DFT results

| Formula | Space group | Case | Theory | Volume [Å³/atom] | measured |
|---|---|---|---|---|---|
| indium nitride | - | - | GFN1-xTB (tight binding) | 17 | volume = 15.39 Å³/atom (diffraction) |
| gamma titanium aluminide | - | 2 GPa | DFT (PBEsol) | 16 | - |
| calcium nitride chloride | R-3m | - | vdW-DF2 | 20 | - |
| B1 sodium bromide | - | - | DFT-LDA | 24 | volume = 26.64 Å³/atom (diffraction) |
| Al1 Ca1 H1 Si1 | P3m1 | - | PBEsol+D3 | 16 | - |
| B20 CoSi | P213 | at 3 GPa | DFT (PBEsol) | 10 | - |
| lanthanum aluminum germanide | I41md | 1 GPa | PET-OMat-S (machine-learned potential) | 23 | LaAlGe (I41md) at ambient pressure: volume = 23.23 Å³/atom (diffraction) |
| D022 HfAl3 | I4/mmm | - | DFT (r2SCAN) | 17 | - |
| rock-salt ZrC | Fm-3m | - | rev-vdW-DF2 | 13 | volume = 12.98 Å³/atom (298 K, diffraction) |
| wurtzite zinc sulfide | - | (0001) biaxial strain, ε = -0.75% | DFT-LDA | 19 | unstrained ZnS (P63mc): volume = 19.81 Å³/atom (diffraction) |
| Co6 Nb1 Ta1 | P-6m2 | - | DFT (PBEsol) | 12 | - |
| lithium borocarbide | P63/mmc | 6 GPa | DFT (r2SCAN) | 7 | - |
| Al1 N1 W2 | P63/mmc | - | DFT (r2SCAN) | 13 | - |
| O4 Si1 Sn1 | I41md | - | PET-OMAD-S (machine-learned potential) | 10 | - |
| Si3 Sn1 | P-4m2 | uniaxial [100] strain of -0.8% | DFT (PBEsol) | 23 | - |
| tungsten phosphide | P-6m2 | - | DFT (PBEsol) | 14 | WP (Pnma): volume = 14.39 Å³/atom (diffraction) |
| silver bismuth sulfide | R-3m | - | optB88-vdW | 23 | AgBiS2 (P-3m1): volume = 22.79 Å³/atom (diffraction) |
| potassium telluride | Fm-3m | (001) biaxial strain, ε = -1% | DFT (PBE) | 46 | unstrained K2Te (Fm-3m): volume = 45.15 Å³/atom (diffraction) |
| Al3 N2 P1 | I-4m2 | - | DFT (PBEsol) | 13 | - |
| Al2 Ga1 P3 | I-4m2 | - | PET-OMAD-S (machine-learned potential) | 20 | - |
| Heusler TiRu2Al | Fm-3m | - | MACE-MPA-0 (machine-learned potential) | 14 | - |
| strontium nitride hydride | R-3m | - | PET-OMAD-S (machine-learned potential) | 19 | - |
| Au3 Cu1 | Pm-3m | - | DFT (PBEsol) | 16 | volume = 15.76 Å³/atom (diffraction) |
| Pb2 Se1 Te1 | P4/mmm | - | DFT (PBE) | 33 | - |